Simulation summary

At the r²SCAN+rVV10 level, Hf2Zr4AgHg [Pmmm, No. 47] shows a computed energy band gap of 0.0 eV.
According to r²SCAN+rVV10, Ba5P9 [Fdd2, No. 43] has a total magnetic moment per atom of 0.0 μB/atom.
At the DFT-r2SCAN level, the (101) Ag3SnGe4P6 surface [I-42m, No. 121] (remark: may be polar) shows a surface energy of 0.9 J/m2.
At the DFT-r2SCAN level, the (001) Sc2ZrMoN4 surface [Pmmn, No. 59] shows a surface energy of 2.1 J/m2.
According to DFT-PBEsol, ReGeSb [P4/nmm, No. 129] has a total magnetic moment per atom of 0.0 μB/atom.
At the an estimate of Ce³⁺'s light (r²SCAN+U ΔSCF and a learned potential's force constants, scaled to measurement) level, LaY3O6 [R3, No. 146] shows an estimated Ce³⁺ 5d→4f emission energy of 2.46 eV.
According to DFT-r2SCAN, a neutral vacant Ba site in BaAgGe [P63/mmc, No. 194] has a net magnetic moment of the vacancy supercell relative to the pristine supercell of 5.19 μ_B.
According to DFT-r2SCAN, AgBi11Ta4O28 [P1, No. 1] has a calculated density of 9.09 g cm⁻³, a ΔE vs. competing phases of 22 meV atom⁻¹ and a cohesive energy per atom of 5.00 eV/atom.